Simulation summary

1. SnPtS2Se2 (P3m1), Nb substituting for Sn, 1 in 4: PBE+D3(BJ) (remark: doubtful: the moment doesn't fit the electron count, so bands are partly filled on this k-mesh) total spin moment ms of the cell 0.525 Bohr magnetons, largest local spin magnetic moment μ_spin 0.147 Bohr magnetons
2. cubic Ta(001) surface (Im-3m), 8.3 Å thick film: revPBE+SOC computed Eg 0.00 eV; vs lab value: bulk Ta (Im-3m): band gap 0 eV (a metal, no gap)
3. Fe (Fm-3m), (001) surface, 8.5 Å film: GGA-PBE (remark: doubtful: it includes the strain energy of another functional's geometry) γ_surf 3.72 J m⁻²; vs lab value: Fe (phase not stated): mean surface energy 2.1 J/m² (generally measured just below melting point)
4. wurtzite MgTe(10-10) surface (P6_3mc), 12.0 Å thick film: LDA ionization potential (IP) 6.15 eV
5. trigonal HgSnNP (P3m1): PET-MAD-S 1.6 (machine-learned potential) elastic constant C44 15.06 GPa, ν (Hill average) 0.339, longitudinal sound speed in the polycrystalline material 3.823 km/s, transverse sound velocity vt of the polycrystalline aggregate 1.888 km/s, Debye temperature from elastic constants 228.5 K
6. Ta2NbCN2 (Amm2): GGA-PBE lattice parameter a 2.926 Å, unit-cell edge length b 9.225 Å, unit cell dimension c 5.224 Å, mass density 11.65 g/cm^3, nearest-neighbor distance averaged over all atoms 2.108 Å, smallest interatomic separation 2.063 Å
7. CuAu-ordered InGaP2 (P-4m2), gallium-site silicon (Si_Ga), x_Si = 12.5%: LDA computed largest gap near EF 0.969 eV, computed energy separation between the highest filled and lowest empty states 0.000 eV; vs lab value: undoped InGaP2 (alloy, F-43m): band gap 1.9 eV (295 K)
8. tetragonal ZrAl3(100) surface, 4.0 Å thick film: PET-OMAD-S (machine-learned potential) γ_surf 1.73 J m⁻²